Co2 Hf1 (Fd-3m, no. 227) was studied in r2SCAN (remark: doubtful), where its V/N equals 13.6 Å³ per atom. In experiments on it, the volume is 13.68 Å³/atom (diffraction). Al1 Br2 Cl2 Li1 (Cm, no. 8) was studied in PET-OMAD-S+D3(BJ) (machine-learned potential), where its V/N equals 21.2 Å³ per atom. Co6 Mo1 W1 (P-6m2, no. 187) (at 10 GPa) was studied in EAM (force field), where its V/N equals 11.6 Å³ per atom. Cd6 Se5 Te1 (Cm, no. 8) was studied in LDA, where its V/N equals 28.2 Å³ per atom. Ba1 O6 Pb1 Sn2 (P4/mmm, no. 123) was studied in PBEsol, where its V/N equals 13.8 Å³ per atom. VRu2IrO8 (Imm2) (at 10 GPa) was studied in r2SCAN, where its V/N equals 10.0 Å³ per atom. Within PBEsol, LaRh3 (R-3m) (at 12 GPa) is found to have a V/N of 16.5 Å³ per atom. In the lab, LaRh3 (R-3m) at ambient pressure shows a volume of 18.06 Å³/atom (diffraction). Ge5SiN8 (F-43m) (-1% biaxial strain in the (001) plane) was studied in PET-MAD-S 1.6+D3(BJ) (machine-learned potential), where its V/N equals 9.4 Å³ per atom. Within SevenNet-0 (machine-learned potential), C2 Cs1 Lu1 O6 (C2/c, no. 15) (at 5 GPa) is found to have a V/N of 13.1 Å³ per atom. Within PBEsol, O8 Sn3 Zn2 (P63mc, no. 186) (-2% biaxial strain in the (0001) plane) is found to have a V/N of 12.0 Å³ per atom. Within PET-MAD-S 1.6 (machine-learned potential), Hf2 N5 Zr3 (R-3m, no. 166) is found to have a V/N of 12.0 Å³ per atom. Within r²SCAN+rVV10, LiBiTeO6 (Imma) is found to have a V/N of 15.3 Å³ per atom. Mo1 Si4 W1 (P4/mmm, no. 123) was studied in PET-OMat-S (machine-learned potential), where its V/N equals 13.6 Å³ per atom. Within MACE-MPA-0 (machine-learned potential), CrFeB8 (P2/m) is found to have a V/N of 7.3 Å³ per atom. Mg3 O5 Zn2 (R-3m, no. 166) was studied in vdW-DF2, where its V/N equals 10.3 Å³ per atom. Ge3Si (P-4m2) (-3% biaxial strain in the (100) plane) was studied in rVV10, where its V/N equals 22.2 Å³ per atom.